GGA-PBE predicts that HfGe<sub>3</sub>O<sub>8</sub> [P2/m, no. 10] (with the lattice vectors of HfTi<sub>3</sub>O<sub>8</sub>) has a calculated minimum vertical band gap of 0.731 eV.

PBE+SOC gives InBN<sub>2</sub> [Pmn2<sub>1</sub>, no. 31] a calculated minimum vertical band gap of 1.131 eV.

PET-OMat-S (machine-learned potential) predicts that CrMo<sub>2</sub>N<sub>3</sub> [Cmc2<sub>1</sub>, no. 36] ((001) plane strained biaxially by +2.4%) has a strain energy E<sub>s</sub> of 10.94 meV/atom and an average of the two in-plane principal stresses (tension taken as positive) of 7.142 GPa.

GFN1-xTB (tight binding) predicts that SnGe [F-43m] (-3% biaxial strain in the (001) plane) has a strain energy E<sub>s</sub> of 11.42 meV/atom and an average of the two in-plane principal stresses (tension taken as positive) of -2.214 GPa.

PET-OMAD-S (machine-learned potential) predicts that MgCu2-type Al<sub>2</sub>La has a longitudinal wave velocity of the polycrystalline aggregate of 4.575 km/s, a speed of sound (shear waves, polycrystal) of 2.525 km/s and a Debye temperature from elastic constants of 301.1 K. In experiments on it, the Debye temperature is 352 K (calorimetric, low-temperature heat capacity).

GGA-PBEsol gives AlGaInP<sub>3</sub> [P3m1, no. 156] (with the lattice vectors of InGaAlAs<sub>3</sub>) a bulk modulus K of 45 GPa.

GGA-PBEsol predicts that MoAlB MAB phase [Cmcm] (at 15 GPa) has an atomic volume of 11 Å³ per atom. When MoAlB (Cmcm) at ambient pressure is measured, the volume is 11.61 Å³/atom (diffraction).

CHGNet 0.3.0 (machine-learned potential) predicts that CuIn2GeO6 [P-6m2] (+1.5% biaxial strain in the (11-20) plane) has an atomic volume of 12 Å³ per atom.

r²SCAN predicts that AuCu3-type ThSn3 [Pm-3m] (-2% biaxial strain in the (001) plane) has a density of states within about 0.2 eV of the Fermi energy of 0.652 states/eV per atom, a mean Fermi speed of 6.248 10⁵ m/s and an average of the two in-plane principal stresses (tension taken as positive) of -1.240 GPa.

rigid-ion Morse (force field) predicts that TiSrO<sub>3</sub> [P6<sub>3</sub>/mmc, no. 194] has an atomic volume of 13 Å³ per atom. Experimentally, TiSrO3 (Pm-3m) has a volume of 11.91 Å³/atom (diffraction).

GGA-PBEsol predicts that 19H-SiC [P3m1, no. 156] ((10-10) plane strained biaxially by +1%, remaining dimensions unchanged) has a calculated minimum vertical band gap of 2.962 eV. Measurements on unstrained SiC (cubic, F-43m) find a smallest direct gap of 6.0 eV (300 K).

optB88-vdW predicts that AuPdSi2 [Cmcm] has a ΔH<sub>f</sub> of 0.0 eV/atom.